How well do first-principles methods describe C9H9CuNO2S (P-1)?

### Volume
| source | value | notes |
|---|---|---|
| r2SCAN+rVV10 | 9.63 Å³/atom | calculated |
| experiment | 9.96 Å³/atom | 120 K, diffraction |